DFT results

Calculations on lutetium manganite in Pnma, orthorhombic with DFT-r2SCAN yield a volume of 11 Å³ per atom. As measured, LuMnO3 (P63cm) has a volume of 11.96 Å³/atom (293 K, diffraction).

Calculations on BaCeO3 in Pnma with DFT-HSE06 yield a net moment of 0.0 μB per atom.

With DFT-r2SCAN, we obtain for Sr2YBiSe5 in C2/m an energy of formation of -1.8 eV per atom.

Calculations on Ca2NiAg in Pnma, orthorhombic with DFT-r2SCAN yield a volume of 25 Å³ per atom.

Calculations on Ba2SrFeN3 in P-3, trigonal with DFT-r2SCAN yield a density of 5.09 g/cm³, an energy above competing phases of 9 meV/atom and a cohesive energy of 4.31 eV/atom.

Calculations on V3Te2Se in C2/m, monoclinic with r²SCAN+rVV10 yield a volume of 21 Å³ per atom.

With DFT-r2SCAN, we obtain for BaCoN in P4_2/mmc, tetragonal a net moment of 0.0 μB per atom.

Calculations on SrW4Ge in Pmma, orthorhombic with DFT-r2SCAN yield an energy of formation of -0.1 eV per atom.

Calculations on K4Ti5(CN2)10 in C2/m, monoclinic (double counting: fixed, bands: pbesol, kelvin: 600) with PBEsol+DMFT at 600 K with a fixed double counting yield a magnetic ions' share of the states at the poorer edge of the gap by DMFT, taken as 0 if there is no gap or a wide band sets it of 0.00 %.

Calculations on Sc2Te3 in Pbcn (no spin) with r²SCAN+rVV10 yield a density of 5.32 g/cm³ and a cohesive energy of 4.54 eV/atom. As measured, Sc2Te3 (phase not stated) has a density of 5.29 g/cm³ and a cohesive energy of 4.38 eV per atom (heats of formation).

Calculations on YAl(BO3)2 in P6_3/m, hexagonal with DFT-r2SCAN yield a shear modulus of 72 GPa and a Young's modulus of 190 GPa.

With DFT-r2SCAN, we obtain for La10ThCoNiSb11 in P1 a bulk modulus of 59 GPa.